Formula & Space group & Case & Functional & Remark & Result & expt. \\
\hline
trigonal LiNbO₃ & - & - & G0W0 with spin-orbit coupling & - & calculated electronic band gap 5.3 eV & band gap = 4.09 eV (UV absorption edge) \\
Ir3 Se8 & R-3 & (11-20)-oriented surface & r2SCAN+rVV10 & - & work function φ 5.3 eV & - \\
Bi7FeSb24S48 & P1 & - & r2SCAN+rVV10 & - & heat of formation -0.3 eV per atom & - \\
Zr15WO32 & I-42m & (100) surface & r2SCAN & perhaps lowered by a distortion & surface energy γ 2.5 J/m^2 & - \\
Ga3 Rh2 Sr1 & Cmcm & - & r2SCAN & - & density ρ 7.46 g cm⁻³; energy relative to competing phases -23 meV/atom; cohesive energy per atom 4.27 eV per atom; electronic density of states at the Fermi level N(E_F) 0.36 per eV per atom & - \\
Ho2Pd2In & P4/mbm & - & r2SCAN & - & density ρ 10.18 g cm⁻³; energy relative to competing phases -18 meV/atom; electronic density of states at the Fermi level N(E_F) 0.49 per eV per atom & - \\
In1 Zn2 Zr2 & Cmmm & - & r2SCAN & - & elongation of the equilibrium crystal shape 1.09; flatness of the minimum-surface-energy crystal shape 1.03; largest {hkl} Wulff area fraction 38 %; weighted surface energy of the Wulff shape 1.61 J/m^2; E_f of a 5 nm nanoparticle -0.172 eV per atom; sphericity of the equilibrium crystal shape 0.94 & - \\
Bi1 Cu1 Pd1 S3 & P2₁2₁2₁ & - & r2SCAN+rVV10 & - & rigidity modulus 23 GPa; Young's modulus E 63 GPa & - \\
Cu1 Sc1 Sr1 Te3 & Cmcm & (011)-oriented surface & r2SCAN+rVV10 & - & EA (semi-local DFT) 4.49 eV; ionisation energy I at the semilocal level 4.85 eV & - \\
Cu2CdSiSe4 & Pmn21 & - & HSE06 with spin-orbit coupling where it matters, at 300 K & - & valence-band DOS effective mass m_d* from HSE06 0.70 mₑ & - \\
Li3 Pd3 Tl2 & R3m & - & r2SCAN & - & bulk modulus 80 GPa & - \\
As5 B1 O20 Pb6 & P-4 & neutral O vacancy defect (Vac_O) & r2SCAN & - & ΔM_tot per vacancy 0.00 μ_B & - \\
Ag2HgSiSe4 & I-42m & - & HSE06 & - & calculated electronic band gap 0.9 eV & - \\
Ge3 Se1 Te2 & P-3m1 & - & the study of doping limits (r2SCAN+rVV10, against HSE06's band edges) & - & E_CBM − E_pin for n-type doping 0.51 eV; p-type pinning energy relative to the VBM -0.78 eV & - \\
ZnAl2GeN4 & I-42m & (110) surface & r2SCAN+rVV10 & - & EA (semi-local DFT) 3.02 eV; ionisation energy I at the semilocal level 6.39 eV & - \\
ordered Ag₂Te₀.₅Se₂.₅ & P1 & - & r2SCAN & - & bulk modulus 14 GPa & - \\